DFT results

[GW (G0W0 from PBE)] perovskite barium stannate, +1% uniaxial strain along [111]: calculated lowest direct bandgap = 2.477 eV; vs measured: unstrained BaSnO3 (Pm-3m): smallest direct gap 3.5 eV (single crystal, onset of direct absorption, approximate, ellipsometry)
[PET-OMat-S (machine-learned potential)] trigonal Cd6SSe5 (P3m1, No. 156): formation energy per atom = -0.62 eV atom⁻¹
[r²SCAN] CIPSe, atomically thin sheet, +1% uniaxial strain along a shortest lattice vector: E_vac − E_CBM = 4.32 eV
[WC] cubic AlZr3 (Pm-3n, No. 223): formation energy per atom = -0.26 eV atom⁻¹
[rVV10] orthorhombic AsB2Ga2N3 (Pmm2, No. 25): largest B–ligand distance in the first coordination shell = 1.699 angstrom
[HSE06@PBE] Mg2CdGe3O6 (Cm), at 3 GPa: calculated lowest direct bandgap = 2.712 eV
[WC] chromium(III) oxychloride, atomically thin sheet: maximum atom-resolved spin moment = 2.702 μ_B
[r²SCAN+rVV10] trigonal BN2Sb (P3m1, No. 156), on the lattice of AlBN2: DOS within ~0.4 eV of EF = 0.111 states/eV per atom
[SevenNet-l3i5 (machine-learned potential)] monoclinic GeHf2N4 (P2_1/m, No. 11): formation energy per atom = -1.03 eV atom⁻¹
[GW (G0W0 from PBE)] rhombohedral magnesium germanium nitride (R3m, No. 160): calculated lowest direct bandgap = 1.341 eV; vs measured: MgGeN2 (Pna21): band gap 4.28 eV (film, optical transmittance)
[PET-OMat-S (machine-learned potential)] AlGa2N3 (Imm2), +0.5% biaxial strain in the (001) plane (remark: without LO-TO splitting): maximum zone-center phonon frequency (no LO-TO splitting) = 681 1/cm
[GW (G0W0 from PBE)] trigonal AlGa2P3 (P3m1, No. 156): calculated lowest direct bandgap = 2.613 eV
[PET-MAD-S 1.6+D3(BJ) (machine-learned potential)] rhombohedral HgPbS2 (R3m, No. 160), at 6 GPa: cell volume per atom = 21.7 A^3/atom
[r²SCAN] monoclinic zinc pyroarsenate (C2/m, No. 12), -2% biaxial strain in the (010) plane: CBM effective mass = 0.31 m_0
[LDA] tetragonal BaF4Sr (P4/nmm, No. 129), -0.5% biaxial strain in the (001) plane: calculated lowest direct bandgap = 6.832 eV
[PET-OMat-S (machine-learned potential)] KVO2S (P4mm) (remark: without LO-TO splitting): maximum zone-center phonon frequency (no LO-TO splitting) = 511 1/cm